Crystal & Symmetry & System & experiment & Functional & Remark & Result \\
\hline
Mg2SnS4 & Cmc21 & - & - & DFT-r2SCAN & - & CBM effective mass 0.48 m_e \\
In4SnSe8 & R3m & -1.5% uniaxial strain along [1-100] & - & DFT-PBEsol & - & N(E) within ~0.4 eV of EF 0.363 states/eV per atom; strain energy 0.661 meV/atom; σ_uniaxial (tensile > 0) -0.501 GPa \\
Ta3W3Mo2 & Immm & +2.4% uniaxial strain along [001] & - & HISS & - & theoretical Eg 0.00 eV \\
LiAgAl2Sn2Se8 & Imm2, orthorhombic & +1% [001] uniaxial strain & - & evGW0@PBEsol & - & theoretical Eg 0.66 eV \\
ThSi2-type PuSi2 & - & - & - & optB88-vdW+SOC & not the ground state & N(E) within ~0.2 eV of EF 2.164 states/eV per atom; maximum site-projected spin moment 4.378 μB; maximum absolute local orbital moment 2.115 μB \\
Cu2SnS3 & Immm & - & Cu2SnS3 (phase not stated): formation enthalpy = -242.6 kJ/mol (298 K, EMF) & DFT-HSE06 & doubtful: it includes the strain energy of another functional's geometry & formation energy -0.21 eV per atom \\
Ba3SiI2 & Immm & - & - & DFT-PBEsol & - & formation energy -1.23 eV per atom \\
Mg3NbAu4 & P4/mmm, tetragonal & +2% isotropic strain within the (001) plane & - & DFT-r2SCAN & - & cell volume per atom 17.5 Å^3/atom \\
Al & P6/mmm, hexagonal & - & Al (Fm-3m): transverse speed of sound = 3.04 km/s (polycrystal, 295 K); Al (phase not stated): Poisson's ratio = 0.34 (polycrystal, 73 K, annealed), longitudinal speed of sound = 6.42 km/s (bulk (plate) velocity), Debye temperature = 428 K (limit as T approaches 0 K) & EAM (force field) & - & elastic modulus C44 5.60 GPa; VRH Poisson's ratio 0.414; longitudinal sound velocity vl (polycrystalline) 6.249 km s⁻¹; S-wave velocity of the polycrystalline material 2.394 km s⁻¹; elastic-constant Debye temperature TD 309.3 K \\
Ti5VAg8 & Cmmm, orthorhombic & - & - & DFT-PBEsol & not the ground state & distance from titanium to the furthest atom in its first coordination sphere 3.276 Å \\
C8H6N2O2S4 & P-1, triclinic & external pressure of 1.5 GPa & - & rVV10 & - & CBM effective mass 0.77 m_e \\
BaPbCo2O6 & P-6m2, hexagonal & NSP calculation & - & DFT-r2SCAN & - & N(E) within ~0.2 eV of EF 1.210 states/eV per atom; E − E(FM start) 215.7 meV per Co atom \\
Hf3SSe2Te3 & P3m1, trigonal & -0.8% isotropic strain within the (0001) plane & - & DFT-HSE06 & - & theoretical Eg 0.00 eV \\
Mg2InBi5 & I4/mmm, tetragonal & - & - & DFT-PBEsol & without LO-TO splitting & highest Γ-point phonon frequency 124 cm⁻¹ \\
NaSrSb & P63/mmc & +1% uniaxial strain along [1-100] & - & DFT-PBEsol & - & strain energy 0.171 meV/atom; σ_uniaxial (tensile > 0) 0.184 GPa \\
Sr2ScBiSn2O9 & Cmmm, orthorhombic & - & - & MS2 & - & theoretical Eg 2.31 eV \\
stannite Cu2ZnGeSe4 & - & +1% isotropic strain within the (100) plane & unstrained Cu2ZnGeSe4 (I-42m): volume = 21.73 Å³/atom (diffraction) & OFR2 & - & cell volume per atom 21.6 Å^3/atom \\
Bi2Se3 & P21/m, monoclinic & - & Bi2Se3 (R-3m): volume = 28.38 Å³/atom (diffraction) & GFN1-xTB (tight binding) & - & cell volume per atom 27.7 Å^3/atom \\
C18H8B2N4O4 & P-1, triclinic & external pressure of 3 GPa & - & DFT (LDA) & doubtful: the gap is so narrow that the bands may be inverted & orientationally averaged effective hole mass (harmonic average) 0.855 m_e \\
Bi2Si3O9 & P63/m, hexagonal & external pressure of 2 GPa & - & DFT-PBEsol & - & orientationally averaged effective hole mass (harmonic average) 1.661 m_e \\
KLaNbTiO6 & F-43m & - & - & rev-vdW-DF2 & - & N(E) within ~0.2 eV of EF 0.224 states/eV per atom \\
Ag4ZnCdO8 & F-43m & - & - & v2-sregTM & doubtful: the cells may be in different spin or electronic states, so their differences needn't come from the stated change & N(E) within ~0.4 eV of EF 0.931 states/eV per atom \\
Nd2CuO4 & I4/mmm, tetragonal & - & - & PBEsol+SOC & - & total magnetic moment per atom 0.79 μ_B/atom \\
SnGe3Si6 & I-4m2 & - & - & PET-OMAD-S (machine-learned potential) & without LO-TO splitting & highest Γ-point phonon frequency 461 cm⁻¹ \\